Computed values

formula; space group; case; method; mean atomic volume [Å3/atom]; lab value
Tl2PuCl6; P-3m1; -; HSE06 hybrid DFT; 32.6; -
L10 NbIr; -; [001] axis strained uniaxially by +1%; PET-OMAD-S (machine-learned potential); 15.6; unstrained NbIr (P4/mmm): volume = 15.67 Å³/atom (diffraction)
MgAl2Ga; I-4m2; -; DFT-LDA; 17.2; -
Ni2RhAl3; P3m1; -; HSE03; 13.1; -
Ag2ZnAlTe4; Ama2; -; r2SCAN meta-GGA; 30.3; -
TiRu2Si; Fm-3m; -; r2SCAN meta-GGA; 13.3; -
V4ZnC2As; P-6m2; -0.75% uniaxial strain along [11-20]; HSE06 hybrid DFT; 11.6; -
Ag3AsO3; R3c; -; r2SCAN meta-GGA; 14.2; -
cubic perovskite BaNbO3; -; -; vdW-DF3-opt2; 13.8; volume = 13.18 Å³/atom (diffraction)
RbCaRhF6; F-43m; -; WC; 14.0; -
Sr3PbO4; Pm-3m; -; DFT (PBEsol); 17.0; -
VF5; P4/n; -; rev-vdW-DF2; 13.8; VF5 (Pnma): volume = 14.16 Å³/atom (diffraction)
Ca5PdAg4; P4/mmm; [100] axis strained uniaxially by +1%; DFT-LDA; 22.2; -
SrP6; Fddd; pressurized to 2 GPa; SOGGA; 18.5; -
MgZn3Se3Te; R3m; -; MACE-MPA-0 (machine-learned potential); 26.1; -
B2 HfRu; Pm-3m; -; DFT-LDA; 16.1; volume = 16.77 Å³/atom (diffraction)
CeNiCd; P-62m; -; DFT (PBEsol); 19.7; -
ordered CdS0.25Se0.25Te0.5; I-42m; -; DFT (PBEsol); 29.9; -
NiCu6; C2/m; [010] axis strained uniaxially by -0.75%; GFN1-xTB (tight binding); 13.6; -
Li2SrSe2; P-3m1; -; HSE06 hybrid DFT; 23.1; -
PdSn4; Ccce; -; MACE-MPA-0 (machine-learned potential); 24.6; volume = 23.55 Å³/atom (diffraction)
AgAlS2; Pna21; [001] axis strained uniaxially by -1.5%; r2SCAN meta-GGA; 21.2; unstrained AgAlS2 (P3m1): volume = 18.14 Å³/atom (diffraction)
Fe4IrAl5; P4/mmm; -0.8% biaxial strain in the (001) plane; DFT (PBEsol); 11.8; -
IrPtNi2Si5; Imm2; -; DFT (PBEsol); 14.0; -
Li2MgSnSe4; I-4; -; MACE-MPA-0 (machine-learned potential); 26.5; -
Y3Tl; Pm-3m; -; HISS; 29.4; -
CaCu3PdZn2; Fmm2; (001) biaxial strain, ε = +0.8%; SevenNet-0 (machine-learned potential); 15.8; -
ZrNbSiGe; Pmmm; -; r2SCAN meta-GGA; 17.5; -
Fe3Zn; R-3m; in the ferromagnetic phase; DFT (PBEsol); 10.9; -
Cd2HgS2Se; Imm2; -; r2SCAN meta-GGA; 26.8; -
BeCu2GeSe4; I-4; -; r2SCAN meta-GGA; 20.3; -
PbSi5; Fmm2; -; r2SCAN meta-GGA; 24.1; -